With TM, we obtain for CaInAlS4 in Cmcm, orthorhombic a calculated largest eigenvalue gap in the neighborhood of the Fermi level of 1.675 eV and a calculated energy of the lowest unoccupied state relative to the highest occupied state of 1.675 eV. With LDA, we obtain for a Te dopant on a P site in ordered GaP0.25As0.75 in P-4m2, tetragonal (1 in 4) a calculated largest eigenvalue gap in the neighborhood of the Fermi level of 0.343 eV and a calculated energy of the lowest unoccupied state relative to the highest occupied state of 0.000 eV. In the lab, GaP0.25As0.75 (alloy, F-43m) shows a band gap of 1.72 eV (film, photoluminescence). Calculations on Cs2BaI4 in C2/m, monoclinic with PBEsol yield a calculated largest eigenvalue gap in the neighborhood of the Fermi level of 3.217 eV and a calculated energy of the lowest unoccupied state relative to the highest occupied state of 3.217 eV. With HSE06, we obtain for TiOsRuSi in F-43m, cubic a calculated largest eigenvalue gap in the neighborhood of the Fermi level of 0.782 eV and a calculated energy of the lowest unoccupied state relative to the highest occupied state of 0.782 eV. With PBEsol, we obtain for InGa4Te7 in Pmn21, orthorhombic a calculated largest eigenvalue gap in the neighborhood of the Fermi level of 0.855 eV and a calculated energy of the lowest unoccupied state relative to the highest occupied state of 0.000 eV. With HISS+SOC, we obtain for HfS3 in P21/m, monoclinic a calculated largest eigenvalue gap in the neighborhood of the Fermi level of 2.430 eV and a calculated energy of the lowest unoccupied state relative to the highest occupied state of 2.430 eV. Experiment gives HfS3 (P21/m) an optical gap of 2.8 eV (ZrSe3 type, optical absorption). Calculations on a Rb dopant on a Ba site (8-fold site) in Ba4IrO6 in R-3c, rhombohedral (1 in 16) with revPBE0 yield a calculated largest eigenvalue gap in the neighborhood of the Fermi level of 1.300 eV, a calculated energy of the lowest unoccupied state relative to the highest occupied state of 0.639 eV, a total spin magnetic moment of the cell of 5 Bohr magnetons and a highest spin moment of any atom of 0.805 Bohr magnetons. With r²SCAN, we obtain for a Pb dopant on a Ta site (site 2 of 2) in SrTa4O11 in P6322, hexagonal (1 in 8) (remark: doubtful: the moment doesn't fit the electron count, so bands are partly filled on this k-mesh) a calculated largest eigenvalue gap in the neighborhood of the Fermi level of 2.454 eV and a calculated energy of the lowest unoccupied state relative to the highest occupied state of 0.000 eV.